First-principles data

compound & symmetry & case & functional & remark & result & expt. \\
\hline
chalcopyrite CuGaTe2 & I-42d & P substituting for Cu, 1 in 8 & HISS & - & calculated width of the largest electronic gap close to E$_{F}$ 0.971 eV; calculated energy separation between the highest filled and lowest empty states 0.971 eV & undoped CuGaTe2 (chalcopyrite, I-42d): band gap 1.24 eV \\
ilmenite-type zinc metagermanate & - & Cu$_{\mathrm{Zn}}$, 1 in every 8 substituted & r2SCAN meta-GGA & - & calculated width of the largest electronic gap close to E$_{F}$ 1.645 eV; calculated energy separation between the highest filled and lowest empty states 0.000 eV & - \\
W$_{2}$SeTe$_{3}$ & P-6m2 & - & HSE06 hybrid DFT & - & calculated width of the largest electronic gap close to E$_{F}$ 0.491 eV; calculated energy separation between the highest filled and lowest empty states 0.491 eV & - \\
K2NiF4-type C2S & - & Si-site vanadium, 1 in every 9 substituted & r2SCAN meta-GGA & doubtful & calculated width of the largest electronic gap close to E$_{F}$ 1.526 eV & - \\
MgZnSeTe & R3m & neutral V$_{\mathrm{Zn}}$, calculated in a cell of 28 atoms & PBEsol0 & - & calculated width of the largest electronic gap close to E$_{F}$ 1.623 eV; largest local spin magnetic moment μ$_{spin}$ 0.347 μ_B & - \\
Bi$_{2}$OS$_{2}$ & Cmc2$_{1}$ & neutral V$_{\mathrm{Bi}}$ (4-fold site), calculated in a cell of 30 atoms & HSE06 hybrid DFT & - & calculated width of the largest electronic gap close to E$_{F}$ 2.047 eV; calculated energy separation between the highest filled and lowest empty states 0.000 eV & Bi2OS2 (P4/nmm): optical gap 0.99 eV (from a Tauc plot that assumes a direct transition, at an unstated temperature, by diffuse reflectance, on a powder) \\
In$_{4}$GaAl$_{3}$Sb$_{8}$ & R3m & neutral Ga$_{\mathrm{In}}$ (site 1 of 2), calculated in a cell of 32 atoms & M05-2X & - & calculated width of the largest electronic gap close to E$_{F}$ 2.813 eV; calculated energy separation between the highest filled and lowest empty states 2.813 eV & - \\
Al7P4As3 & Cm & Sb substituting for As (site 1 of 3), 1 in 6 & mBJ & - & calculated width of the largest electronic gap close to E$_{F}$ 1.894 eV; calculated energy separation between the highest filled and lowest empty states 1.894 eV & - \\